Computed values

WRuO4 (space group Cmmm, No. 65) | PET-MAD-S 1.6 (machine-learned potential) | shear modulus (Hill average) 96.34 GPa | Young's modulus (Hill average) 254.2 GPa
ordered Sc0.5In0.5N (space group P4/mmm, No. 123) | PBEsol | shear modulus (Hill average) 121.0 GPa | Young's modulus (Hill average) 300.5 GPa | elastic constant C11 382.6 GPa | elastic constant C12 82.69 GPa | elastic constant C13 127.6 GPa
rock-salt NaBr | PBEsol+D3(BJ) | shear modulus (Hill average) 14.85 GPa | Young's modulus (Hill average) 37.66 GPa | elastic constant C11 63.39 GPa | elastic constant C12 8.88 GPa | elastic constant C44 9.65 GPa | Poisson's ratio (Hill average) 0.268; vs measured: shear modulus 12 GPa (polycrystal, 298 K), Young's modulus 29 GPa, C11 38.7 GPa (rock-salt, single crystal, 293 K), C12 9.7 GPa (rock-salt, single crystal, 293 K), C44 9.7 GPa (rock-salt, single crystal, 293 K), Poisson's ratio 0.27 (single crystal, 300 K, isotropic average of handbook single-crystal elastic constants)
Ga2AlAs2Sb (space group Imm2, No. 44) | PET-OMAD-S (machine-learned potential) | shear modulus (Hill average) 32.98 GPa | Young's modulus (Hill average) 83.19 GPa
ordered Mg0.5Zn0.5Sn0.5Ge0.5O3 (space group R3, No. 146) | SevenNet-0 (machine-learned potential) | shear modulus (Hill average) 54.01 GPa | Young's modulus (Hill average) 143.7 GPa | elastic constant C11 273.1 GPa | elastic constant C12 128.7 GPa | elastic constant C13 76.05 GPa | elastic constant C33 197.7 GPa
HfTiWVO8 (space group Pm, No. 6) | MACE-MPA-0 (machine-learned potential) | shear modulus (Hill average) 20.47 GPa | Young's modulus (Hill average) 57.77 GPa | highest zone-centre vibration of the computed cell 929.2 cm⁻¹ | Poisson's ratio (Hill average) 0.411 | longitudinal speed of sound in a polycrystal 5.646 km/s | transverse speed of sound in a polycrystal 2.195 km/s
Pb6S5Se (space group C2/m) | PBE | shear modulus (Hill average) 29.55 GPa | Young's modulus (Hill average) 74.53 GPa | Poisson's ratio (Hill average) 0.261 | longitudinal speed of sound in a polycrystal 3.499 km/s | transverse speed of sound in a polycrystal 1.990 km/s | elastic Debye temperature 218.2 K
Y3In2Al3N8 (space group Cm, No. 8) | PET-OMAD-S (machine-learned potential) | shear modulus (Hill average) 91.53 GPa | Young's modulus (Hill average) 231.1 GPa